Simulation summary

| compound | symmetry | measured | theory | V/N [Å^3/atom] |
|---|---|---|---|---|
| alpha-CaAlF5 | - | volume 13.09 Å³/atom (diffraction) | r²SCAN+rVV10 | 12.9 |
| ZnNbO3F | P21/m | - | r²SCAN+U | 12.2 |